Calculated properties

| Compound | Space group | System | Theory | Result | experiment |
|---|---|---|---|---|---|
| CuRe8Si5 | P4/mmm | - | Meep, on r2SCAN | ER of the wire-grid polarizer (WGP) at 365 nm 43.8 dB; pass-axis transmittance of the wire grid at 365 nm 63 % | - |
| MgB2N2 | R-3m | - | r²SCAN | volumetric mass density 3.40 g cm⁻³; signed distance to the hull of all other phases (positive above) 409 meV atom⁻¹; cohesion energy 5.43 eV atom⁻¹ | - |
| KSrBr3 | R3c | temperature: 300 | Boltzmann equation in PET-MAD, on a structure that the potential relaxed and DFT didn't | average phonon linewidth-to-frequency ratio at room temperature from the Boltzmann transport equation with a machine-learned interatomic potential 8.20 % | - |
| ilmenite-type CuVO3 | R-3 | - | r2SCAN+U | formation energy -1.80 eV atom⁻¹ | - |
| calcium titanium oxide | R-3 | - | r2SCAN+U | compression modulus 151 GPa | CaTiO3 (Pnma): bulk modulus = 167.1 GPa (polycrystal, pulse-echo ultrasonics) |
| MgPo | F-43m | - | r²SCAN | formation energy -0.78 eV atom⁻¹ | - |
| lutetium tungstate | R-3c | (01-12) slab | r²SCAN | ionisation energy 8.37 eV | - |
| Li2Zn3O4 | I-43m | - | HSE | computed min. direct gap 3.26 eV | - |
| AlFe3Zr2 | R-3m | - | revTPSS | formation energy -0.36 eV atom⁻¹ | - |
| ordered CdSe0.25S0.75 | I-42m | - | r2SCAN+rVV10 | computed energy gap 1.37 eV | - |
| Cs4PbGe3 | P-43n | - | r²SCAN | net magnetic moment μ 0.00 μ_B/atom | - |
| ZrIn2 | I41/amd | - | r2SCAN with the coupling to phonons | electronic specific heat coefficient γ calculated with r2SCAN 2.64 mJ/(mol K²) | - |
| MoNi3O6 | R3 | transition: Néel | r2SCAN+U fit to orders, Monte Carlo | T_N (fit to magnetic configurations) 42 K | - |
| C3Si20 | Pm-3n | - | r²SCAN | net magnetic moment μ 0.00 μ_B/atom | - |
| SrTaO2N | Cc | - | r2SCANh | volume per atom 13.1 Å3/atom | - |
| Ca2RhSm | P3m1 | - | r²SCAN | volume per atom 33.7 Å3/atom | - |
| sulvanite (Cu3S4V) | - | - | r2SCAN+rVV10 | net magnetic moment μ 0.00 μ_B/atom | - |
| ordered MgIn2Se1.5S2.5 | Cm | - | ensemble Monte Carlo (on r2SCAN's valleys corrected by HSE06) | electron drift velocity reduction from E_peak to 2E_peak 21 %; peak electron drift velocity 1.92 10⁷ cm/s; field E at which electron vd reaches 90% of v_max 37 kV/cm; Monte Carlo electron mobility along the field 660 cm²/Vs; field strength at which the electron drift velocity vd peaks 51 kV/cm; average carrier energy for electrons under a 100 kV/cm applied field 0.631 eV | - |
| 2H-aluminium phosphide | - | carriers: holes | a thermal average over PBEsol's bands (fitted to HSE06's, with spin-orbit coupling) | HSE06 hole conductivity mass m*_cond 1.003 mₑ | - |
| Ga4Ir3Zn | P-4n2 | - | r²SCAN | formation energy -0.41 eV atom⁻¹ | - |
| Th4C3N | R-3m | - | r²SCAN | formation energy -0.77 eV atom⁻¹ | - |
| Cu3S6Sc2Y | P2/m | - | r²SCAN | volume per atom 18.9 Å3/atom | - |
| mercuric sulfide | Pa-3 | - | HSEsol | formation energy -0.18 eV atom⁻¹ | HgS (P3121): formation enthalpy = -58.2 kJ/mol (298 K, red form) |
| B5ThY | P21/c | - | r²SCAN | volume per atom 13.0 Å3/atom | - |
| Sb2O5 | C2/c | - | r²SCAN | net magnetic moment μ 0.00 μ_B/atom | - |
| InSnSbO6 | P42nm | (100) surface | r²SCAN | E_surf 1.36 J/m² | - |
| HfTaWGe | Cmcm | - | r²SCAN | net magnetic moment μ 0.00 μ_B/atom | - |
| CHfMg2N4 | P-3m1 | temperature: 300 | Boltzmann equation in r2SCAN | average lattice thermal conductivity at room temperature (r2SCAN) 13.1 W m-1 K-1; mean fractional phonon linewidth at room temperature from r²SCAN Boltzmann transport calculations 1.64 %; wave-like tunneling fraction of the lattice thermal conductivity at room temperature from the Boltzmann transport equation with r2SCAN 1.96 % | - |
| Co5Ge5Hf3Li3Ta2 | C2 | - | r2SCAN+rVV10 | volume per atom 13.8 Å3/atom | - |
| ordered W0.5Mo0.5SeS | P-3m1 | - | HSE06+D3 | computed energy gap 1.21 eV | W0.5Mo0.5SeS (alloy, P63/mmc): optical gap = 1.74 eV (nanostructure, UV-Vis absorbance) |
| TiO2 | Pbcn | - | HSE | formation energy -3.18 eV atom⁻¹ | TiO2 (phase not stated): formation enthalpy = -944.7 kJ/mol (298 K) |
| O4RaSc2 | Pnma | - | r²SCAN | formation energy -3.44 eV atom⁻¹ | - |